Computed values

Compound & Space group & Case & Functional & Remark & Result & measured \\
\hline
omega-phase Ti & - & -1.5% [0001] uniaxial strain & r²SCAN & - & density of states within about 0.2 eV of the Fermi level 0.830 states/eV per atom; mean Fermi velocity 2.133 10⁵ m/s; energy relative to the unstrained cell 3.019 meV/atom; uniaxial stress, positive in tension -3.937 GPa & - \\
delafossite PdCoO2 & R-3m & - & r²SCAN & - & density of states within about 0.2 eV of the Fermi level 0.122 states/eV per atom; Drude plasma energy (mean over directions) 3.772 eV; Drude plasma energy (in the basal plane) 4.616 eV; resistivity times mean free path, ρλ (mean over directions) 23.30 10⁻¹⁶ Ω m²; resistivity times mean free path, ρλ (in the basal plane) 15.56 10⁻¹⁶ Ω m² & plasma energy 4.13 eV (in the basal plane, Drude-Lorentz fit to infrared conductivity), plasma energy 4.13 eV (in the basal plane, at 295 K, from the optical conductivity, on a single crystal) \\
Hf3SSe3Te2 & P3m1 & - & r2SCAN-L & - & density of states within about 0.2 eV of the Fermi level 0.154 states/eV per atom & - \\
Ag2Cu2Sn & I4mm & - & LDA & doubtful: it relaxed to a cell whose proportions differ from the given one's by over 8% & density of states within about 0.2 eV of the Fermi level 0.292 states/eV per atom & - \\
D03 Fe3Si & - & -2.4% [001] uniaxial strain & LDA+SOC & - & density of states within about 0.2 eV of the Fermi level 1.004 states/eV per atom; largest spin moment on one atom 2.419 μB; largest orbital moment on one atom, in size 0.051 μB & unstrained Fe3Si (DO3 ordered, Fm-3m): ordered moment 1.35 μB (for Fe, polarized neutron diffraction) \\
ScRhZn2 & I4/mmm & - & r²SCAN & - & density of states within about 0.2 eV of the Fermi level 0.298 states/eV per atom; mean Fermi velocity 7.295 10⁵ m/s; Drude plasma energy (mean over directions) 5.375 eV; Drude plasma energy (in the basal plane) 5.793 eV; Drude plasma energy (along c) 4.424 eV; resistivity times mean free path, ρλ (mean over directions) 13.08 10⁻¹⁶ Ω m² & - \\
HfPtCuSi2 & I-4m2 & - & WC & - & density of states within about 0.2 eV of the Fermi level 0.245 states/eV per atom & - \\
Y6InBiO2 & Fm-3m & -0.5% uniaxial strain along [110] & r²SCAN & - & density of states within about 0.2 eV of the Fermi level 0.888 states/eV per atom; energy relative to the unstrained cell 0.115 meV/atom; uniaxial stress, positive in tension -0.390 GPa & - \\
Hf4AuSiC2 & P-6m2 & - & r²SCAN & - & density of states within about 0.2 eV of the Fermi level 0.446 states/eV per atom & - \\
TaCu3 & P6_3/mmc & - & M11-L & - & density of states within about 0.2 eV of the Fermi level 0.801 states/eV per atom & - \\
Ca2AlSi & Amm2 & same cell size and shape as Ca2GaSi & PBEsol & - & density of states within about 0.2 eV of the Fermi level 0.373 states/eV per atom; mean Fermi velocity 3.815 10⁵ m/s; Drude plasma energy (mean over directions) 2.576 eV; resistivity times mean free path, ρλ (mean over directions) 31.69 10⁻¹⁶ Ω m² & - \\
ordered TaSi1.5Ge0.5C2 & R3m & at 6 GPa & LAK & - & density of states within about 0.2 eV of the Fermi level 0.216 states/eV per atom & - \\